Computed values

Mg6As3P (R-3m) / DFT (PBEsol) / m<sub>h</sub>* (harmonic average over directions) 0.468 m₀
Ge<sub>2</sub>Sb<sub>2</sub>S<sub>5</sub>, 2D slab / WC / conduction band minimum below the vacuum level 4.97 eV
WMoS<sub>4</sub>, 2D slab, -1% uniaxial strain in its plane, at right angles to a shortest lattice vector / vdW-DF-cx / ionisation energy 5.95 eV
Ge<sub>3</sub>Sn<sub>3</sub>N<sub>8</sub> (C2) / PET-OMat-S (machine-learned potential) / V/N 13.5 Å^3/atom
cubic BaZrO<sub>3</sub>, +0.5% uniaxial strain along [111] / PET-OMat-S (machine-learned potential) / V/N 15.2 Å^3/atom; vs expt.: unstrained BaZrO3 (Pm-3m): volume = 14.73 Å³/atom (diffraction)
Ga<sub>5</sub>AlN<sub>6</sub> (Cm) / SevenNet-l3i5 (machine-learned potential) / softest optical mode frequency at q = 0 (negative if unstable) 139.2 cm^-1
GeSi<sub>3</sub> (Cm), +0.75% uniaxial strain along [100] / HSE06@PBE / calculated band gap 1.07 eV
rock-salt AgF (Fm-3m) / PW91 / Fermi-surface average of v<sub>F</sub> 2.015 10⁵ m/s
YSc<sub>2</sub>In<sub>2</sub>N<sub>5</sub> (Imm2) / PET-MAD-S 1.6 (machine-learned potential) / softest optical mode frequency at q = 0 (negative if unstable) 110.7 cm^-1
Sc2InAlN4 (I-4m2) / PBE0 / calculated band gap 3.28 eV
LaZrCoAu (Amm2) / PW91 / heat of formation -0.29 eV atom⁻¹
Pb4SSeTe2 (Pmm2), +0.8% biaxial strain in the (001) plane / optB86b-vdW (remark: doubtful: the result may have an error that comes from the set-up or the analysis) / electron effective mass m* 0.18 m₀
Si<sub>8</sub>CGe<sub>7</sub> (Amm2), -2% uniaxial strain along [100] / DFT (PBE) / density of states within about 0.4 eV of the Fermi energy 0.060 states/eV per atom
LiAuCu (Imma) / DFT (PBE) / density of states within about 0.2 eV of the Fermi energy 0.300 states/eV per atom
rock-salt NiO, +0.75% biaxial strain in the (001) plane / DFT-LDA (remark: not the ground state; doubtful) / elastic strain energy -0.962 meV atom⁻¹ / ⟨σ<sub>∥</sub>⟩ (tension positive) 2.682 GPa
Sn<sub>3</sub>Si<sub>5</sub> (C2/c), -1.2% uniaxial strain along [100] / DFT-LDA (remark: doubtful) / electron effective mass m* 0.24 m₀
Mg4SnGeSi2N8 (P1) / HSE06+D3(BJ) / calculated direct band gap 4.205 eV
SrAl<sub>2</sub>SnO<sub>6</sub> (P4/mmm), at 8 GPa / DFT-LDA / V/N 9.6 Å^3/atom
WSe<sub>3</sub> (Pm-3m) / rev-vdW-DF2 / density of states within about 0.2 eV of the Fermi energy 0.761 states/eV per atom
CoAl (R-3m), +1% biaxial strain in the (0001) plane, other dimensions held / MEAM (force field) / elastic strain energy 2.586 meV atom⁻¹ / ⟨σ<sub>∥</sub>⟩ (tension positive) 3.061 GPa
TiMoSe<sub>4</sub> (P-3m1) / rev-vdW-DF2 / density of states within about 0.2 eV of the Fermi energy 0.389 states/eV per atom
TiZn<sub>2</sub> (P6<sub>3</sub>/mmc), on the lattice of TiMn2 / DFT (PBE) / density of states within about 0.4 eV of the Fermi energy 0.641 states/eV per atom / DOS spin polarization near E<sub>F</sub> -17.05 % / maximum spin magnetic moment on a single atom 0.665 Bohr magnetons
rhombohedral LaFeO<sub>3</sub> (R-3c), spins ferromagnetic / DFT-LDA / magnetic moment per atom 0.60 Bohr magnetons per atom; vs expt.: LaFeO3 (orthorhombic perovskite, Pnma): saturation moment per atom = 0.0088 μB (single crystal, in a saturating field, weak ferromagnetic moment of canted antiferromagnet)
Hf2Pb3C3Sn2 (R3m), at 6 GPa / DFT-LDA / density of states within about 0.2 eV of the Fermi energy 0.504 states/eV per atom